Computed values

Q: What does r2SCAN meta-GGA give for LaLuAg2Cu2Zn6 (No. 44) (biaxial ε∥ = -0.8%, (010) plane)?
A: The density of states within about 0.4 eV of the Fermi level is 0.434 states/eV per atom, the energy relative to the unstrained cell is 1.199 meV/atom and the mean in-plane stress, positive in tension is -1.391 GPa.

Task: estimate the DFT (PBEsol) result for beta-beryllium oxide (uniaxial strain ε = +3% along [100]).
Answer: lowest optical phonon at the zone centre (negative if imaginary) 189.5 cm⁻¹, mean electronic relative permittivity 3.054 and long-wavelength refractive index (mean over directions) 1.748
When unstrained BeO (bromellite (wurtzite type), P63mc) is measured, the refractive index is 1.719 (at 589 nm). When unstrained BeO (wurtzite, P63mc) is measured, the electronic permittivity is 3.

Task: estimate the HSE06 hybrid DFT result for LaGaSe2 (No. 4).
Answer: mean electron mass 0.35 m_e

Task: estimate the r2SCAN meta-GGA result for PbHgS2 (No. 156) (lattice parameters set to CdHgS2 values).
Answer: lowest optical phonon at the zone centre (negative if imaginary) -47.40 cm⁻¹

Task: estimate the r2SCAN meta-GGA result for SrPtP2 (No. 10).
Answer: lowest optical phonon at the zone centre (negative if imaginary) 90.67 cm⁻¹

Task: estimate the DFT-LDA result for RbLiCaSe2 (No. 119).
Answer: hole mass (harmonic mean over directions) 1.735 m_e

Q: What does HSE06 hybrid DFT give for gallium arsenide (No. 194) (remark: doubtful: it includes the strain energy of another functional's geometry)?
A: The energy relative to the zinc blende structure is 454.6 meV/atom.

Task: estimate the optB86b-vdW result for Mg4CuGa (I422).
Answer: energy of formation -0.12 eV/atom

Task: estimate the r2SCAN meta-GGA result for GaGe2Sb (No. 122) (at 1.5 gigapascals).
Answer: lowest optical phonon at the zone centre (negative if imaginary) 62.11 cm⁻¹

Task: estimate the HSE06 hybrid DFT result for MgNiIn (I4mm).
Answer: density of states within about 0.2 eV of the Fermi level 0.294 states/eV per atom and mean Fermi velocity 8.462 10⁵ m/s

Q: What does r2SCAN+D4 give for LiBaOH (No. 129)?
A: The calculated smallest direct gap is 2.784 eV.

Q: What does r2SCAN meta-GGA give for ordered Hf0.5Zr0.5GeO4 (No. 119) (biaxial ε∥ = -1.5%, (100) plane)?
A: The energy relative to the unstrained cell is 8.518 meV/atom and the mean in-plane stress, positive in tension is -7.993 GPa.

Q: What does OFR2 give for AgYS2 (I41/amd)?
A: The mean electron mass is 0.27 m_e.

Q: What does r2SCAN meta-GGA give for beta-silicon nitride (No. 176) ([0001], [11-20] shear strain component = +3.38%)?
A: The lowest optical phonon at the zone centre (negative if imaginary) is 185.2 cm⁻¹.

Task: estimate the r2SCAN+SOC result for Ta2Ti2CN (No. 156).
Answer: calculated band gap 0.00 eV

Task: estimate the PET-OMat-S (machine-learned potential) result for Ca2Bi2O7 (C2/m) (remark: without LO-TO splitting).
Answer: top optical phonon 673 cm-1

Task: estimate the DFT (PBEsol) result for TiAgF6 (No. 2).
Answer: volume 14.6 Å³/atom
Experimentally, TiAgF6 (P-1) has a volume of 14.10 Å³/atom (diffraction).

Q: What does DFT-LDA give for Ir3Au (No. 166)?
A: The density of states within about 0.2 eV of the Fermi level is 0.875 states/eV per atom and the mean Fermi velocity is 5.452 10⁵ m/s.

Task: estimate the HSE06+D3 result for cyanogen (No. 61) (at 1 gigapascals).
Answer: calculated band gap 6.00 eV

Q: What does r2SCAN meta-GGA give for ordered Ga0.4Al0.6As (No. 8) (uniaxial strain ε = -2.4% along [100]) (remark: without LO-TO splitting)?
A: The top optical phonon is 379 cm-1.

Q: What does r2SCAN+D3(BJ) give for germanium phosphide (No. 166)?
A: The calculated band gap is 0.00 eV.
When GeP (C2/m) is measured, the band gap is 0.9 eV.

Q: What does r2SCAN meta-GGA give for ZrTaN2 (P-3m1)?
A: The volume is 11.6 Å³/atom.

Task: estimate the DFT (PBEsol) result for HgSiSe (No. 31).
Answer: highest zone-centre vibration of the computed cell 296.3 cm⁻¹

Q: What does DFT (PBEsol) give for Ta3RuCd2 (No. 123)?
A: The bulk modulus is 164 GPa.